As measured, unstrained CdF2 (Fm-3m) has a volume of 13.03 Å³/atom (diffraction). Within PET-MAD-S 1.6 (machine-learned potential), cadmium fluoride (P4<sub>2</sub>/mnm, no. 136) (+2.4% biaxial strain in the (001) plane) is found to have an atomic volume of 15.6 A^3/atom.